Simulation summary

| formula | space group | system | functional | result | expt. |
|---|---|---|---|---|---|
| perovskite LaInO3 | - | -1% biaxial strain in the (001) plane | DFT (PBE) | lattice parameter a 5.951 Å; b lattice parameter 8.263 Å; cell length c 5.826 Å; D_calc 6.995 g/cm^3; mean nearest-neighbour distance 2.229 Å; shortest center-to-vertex distance in the In coordination polyhedron 2.188 Å | LaInO3 (orthorhombic perovskite, Pnma): a = 5.941, b = 8.219, c = 5.725 Å (single crystal, Pnma setting, on the paper's own axes) |
| wurtzite AlP | P63mc | +2% uniaxial strain along [1-100] | DFT (PBE) | lattice parameter a 3.940 Å; cell length c 6.360 Å; D_calc 2.281 g/cm^3; mean nearest-neighbour distance 2.388 Å; shortest center-to-vertex distance in the P coordination polyhedron 2.388 Å; maximum distance from P to its first-shell neighbors 2.403 Å | unstrained AlP (cubic, F-43m): density 2.4 g/cm³ (300 K) |
| monoclinic LaYC2I2 | Cm | +2.4% biaxial strain in the (001) plane | PBE+D3(BJ) | lattice parameter a 7.560 Å; b lattice parameter 4.064 Å; cell length c 10.38 Å; D_calc 5.272 g/cm^3; mean nearest-neighbour distance 2.311 Å; shortest center-to-vertex distance in the La coordination polyhedron 2.507 Å | - |
| hexagonal Pt6GeSi2 | P-62m | -3% uniaxial strain along [11-20] | DFT (PBEsol) | lattice parameter a 6.619 Å; cell length c 3.561 Å; D_calc 16.30 g/cm^3; mean nearest-neighbour distance 2.425 Å; shortest center-to-vertex distance in the Pt coordination polyhedron 2.345 Å; maximum distance from Pt to its first-shell neighbors 2.895 Å | - |
| rhombohedral BaB2ZrO6 | R-3 | - | DFT (PBEsol) | lattice parameter a 5.170 Å; cell length c 16.82 Å; D_calc 4.428 g/cm^3; mean nearest-neighbour distance 1.587 Å; shortest center-to-vertex distance in the O coordination polyhedron 1.377 Å; maximum distance from O to its first-shell neighbors 1.377 Å | - |
| rhombohedral ordered NiGe0.25Si0.75 | R3 | - | DFT (PBE) | lattice parameter a 6.438 Å; cell length c 8.018 Å; D_calc 6.779 g/cm^3; mean nearest-neighbour distance 2.388 Å; shortest center-to-vertex distance in the Ge coordination polyhedron 2.454 Å; maximum distance from Ge to its first-shell neighbors 2.500 Å | - |
| monoclinic PtPd2NiGe4 | Pm | +1% biaxial strain in the (001) plane | DFT (PBE) | lattice parameter a 5.750 Å; b lattice parameter 3.667 Å; cell length c 6.110 Å; D_calc 9.759 g/cm^3; mean nearest-neighbour distance 2.473 Å; shortest center-to-vertex distance in the Pd coordination polyhedron 2.445 Å | - |
| orthorhombic B3N2P | Imm2 | - | DFT (PBE) | lattice parameter a 2.792 Å; b lattice parameter 8.440 Å; cell length c 3.961 Å; D_calc 3.253 g/cm^3; mean nearest-neighbour distance 1.648 Å; shortest center-to-vertex distance in the B coordination polyhedron 1.601 Å | - |
| ScBa2NbO6 | P4/mmm | +4.5% biaxial strain in the (001) plane | DFT (PBEsol) | lattice parameter a 4.283 Å; cell length c 8.077 Å; D_calc 5.699 g/cm^3; mean nearest-neighbour distance 2.211 Å; shortest center-to-vertex distance in the Nb coordination polyhedron 1.907 Å; maximum distance from Nb to its first-shell neighbors 2.142 Å | - |
| trigonal In2NAs | P3m1 | +0.75% biaxial strain in the (0001) plane | DFT (PBE) | lattice parameter a 3.967 Å; cell length c 19.71 Å; D_calc 5.910 g/cm^3; mean nearest-neighbour distance 2.341 Å; shortest center-to-vertex distance in the In coordination polyhedron 2.171 Å; maximum distance from In to its first-shell neighbors 2.642 Å | - |
| trigonal Ga2NP | P3m1 | -1.2% biaxial strain in the (0001) plane | DFT (PBEsol) | lattice parameter a 3.461 Å; cell length c 5.874 Å; D_calc 5.027 g/cm^3; mean nearest-neighbour distance 2.055 Å; shortest center-to-vertex distance in the P coordination polyhedron 2.242 Å; maximum distance from P to its first-shell neighbors 2.353 Å | - |
| Ruddlesden-Popper Sr3Mo2O7 | I4/mmm | -2% biaxial strain in the (001) plane | DFT (PBE) | lattice parameter a 3.916 Å; cell length c 20.97 Å; D_calc 5.853 g/cm^3; mean nearest-neighbour distance 2.136 Å; shortest center-to-vertex distance in the Sr coordination polyhedron 2.462 Å; maximum distance from Sr to its first-shell neighbors 2.816 Å | unstrained Sr3Mo2O7 (I4/mmm): a = 3.967, c = 20.588 Å (powder, X-ray diffraction) |
| tetragonal HfTaCSi | P4/mmm | - | DFT (PBE) | lattice parameter a 3.476 Å; cell length c 4.963 Å; D_calc 11.06 g/cm^3; mean nearest-neighbour distance 2.458 Å | - |
| orthorhombic SnZrSi2O8 | Amm2 | at 1.5 GPa | DFT (PBEsol) | lattice parameter a 3.629 Å; b lattice parameter 5.943 Å; cell length c 11.85 Å; D_calc 5.120 g/cm^3; mean nearest-neighbour distance 1.858 Å; Sn-site bond length averaged over the 4 nearest neighbours 1.961 Å | - |
| MoN | P63/mmc | - | DFT (PBE) | lattice parameter a 2.860 Å; cell length c 11.41 Å; D_calc 9.035 g/cm^3; mean nearest-neighbour distance 2.166 Å; shortest center-to-vertex distance in the N coordination polyhedron 2.150 Å; maximum distance from N to its first-shell neighbors 2.215 Å | MoN (hexagonal): density 9.18 g/cm³ (theoretical density) |
| rhombohedral BiTe | R-3m | +1.5% biaxial strain in the (0001) plane | DFT (PBEsol) | lattice parameter a 4.852 Å; cell length c 9.401 Å; D_calc 8.749 g/cm^3; mean nearest-neighbour distance 3.210 Å; shortest center-to-vertex distance in the Te coordination polyhedron 3.210 Å; maximum distance from Te to its first-shell neighbors 3.210 Å | unstrained BiTe (tsumoite, hexagonal, P-3m1): density 8.16 g/cm³ |
| In2Al2N3Sb | P3m1 | - | r²SCAN+D3(BJ) | lattice parameter a 3.211 Å; cell length c 14.66 Å; D_calc 5.675 g/cm^3; mean nearest-neighbour distance 2.073 Å; shortest center-to-vertex distance in the Al coordination polyhedron 1.872 Å; maximum distance from Al to its first-shell neighbors 1.933 Å | - |
| Bi2RuFeO6 | C2/m | at 4.5 GPa | DFT (r2SCAN) | lattice parameter a 5.823 Å; b lattice parameter 5.393 Å; cell length c 7.837 Å; D_calc 9.056 g/cm^3; mean nearest-neighbour distance 2.017 Å; shortest center-to-vertex distance in the Fe coordination polyhedron 1.955 Å | - |
| tetragonal ordered Ga0.5Al0.5As | P-4m2 | -4.5% biaxial strain in the (001) plane | DFT (PBEsol) | lattice parameter a 3.835 Å; cell length c 11.79 Å; D_calc 4.724 g/cm^3; mean nearest-neighbour distance 2.417 Å; shortest center-to-vertex distance in the Al coordination polyhedron 2.421 Å; maximum distance from Al to its first-shell neighbors 2.423 Å | - |
| Sr2ZrRuO6 | P4/mmm | at 8 GPa | DFT (PBE) | lattice parameter a 4.009 Å; cell length c 8.032 Å; D_calc 5.963 g/cm^3; mean nearest-neighbour distance 2.147 Å; shortest center-to-vertex distance in the Zr coordination polyhedron 2.004 Å; maximum distance from Zr to its first-shell neighbors 2.058 Å | - |
| monoclinic ordered Sc0.75Ga0.25N | Pm | - | DFT (PBE) | lattice parameter a 4.543 Å; b lattice parameter 3.622 Å; cell length c 6.363 Å; D_calc 4.133 g/cm^3; mean nearest-neighbour distance 2.080 Å; lattice angle β of the conventional cell 90.02 degrees | - |
| orthorhombic ordered Ta0.5Nb0.5B | Amm2 | +2% uniaxial strain along [100] | DFT (PBEsol) | lattice parameter a 3.211 Å; b lattice parameter 3.249 Å; cell length c 8.641 Å; D_calc 10.88 g/cm^3; mean nearest-neighbour distance 2.157 Å; shortest center-to-vertex distance in the Ta coordination polyhedron 2.400 Å | - |
| rhombohedral TiSiO4 | R-3m | at 8 GPa | DFT (PBE) | lattice parameter a 5.315 Å; cell length c 28.37 Å; D_calc 2.009 g/cm^3; mean nearest-neighbour distance 1.666 Å | - |
| orthorhombic RuNbO4 | Cmmm | - | DFT (PBE) | lattice parameter a 6.699 Å; b lattice parameter 6.737 Å; cell length c 3.046 Å; D_calc 6.232 g/cm^3; mean nearest-neighbour distance 2.014 Å; shortest center-to-vertex distance in the O coordination polyhedron 2.006 Å | - |